DFT results

Calculations on chalcopyrite ZnSnAs2 (space group I-42d) (at 1.5 GPa) with r2SCANh yield a calculated band gap of 0.7 eV. In experiments on ZnSnAs2 (I-42d) at ambient pressure, the band gap is 0.75 eV.